DFT results

[DFT (PBEsol)] FrInO2 (#122), -2% uniaxial strain along [100]: calculated band gap = 1.70 eV
[DFT (PBEsol)] LaScO3 (#11): Debye temperature from elastic wave velocities = 410.9 K
[r2SCAN meta-GGA] Rb5BrI4 (I4/mmm): formation energy per atom = -1.89 eV per atom
[r2SCAN meta-GGA] wurtz-stannite Cu2ZnSiS4: formation energy per atom = -0.70 eV per atom
[HISS] Pd2Si (#225): electronic density of states near the Fermi level (within about 0.2 eV) = 0.366 states/eV per atom, mean Fermi speed = 8.450 10⁵ m/s
[r2SCAN meta-GGA] Ti3Cu4 (#139): magnetic moment per atom = 0.06 μ_B/atom
[HSE06 hybrid DFT] MgGeP2O8 (#12): calculated minimum direct band gap = 5.786 eV
[GW (G0W0@r²SCAN)] BaSbO3 (#148), -1.5% biaxial strain in the (11-20) plane: calculated minimum direct band gap = 2.926 eV; vs expt.: unstrained BaSbO3 (breathing-distorted cubic perovskite, Fm-3m): smallest direct gap = 2.54 eV (powder, 300 K, diffuse reflectance spectroscopy)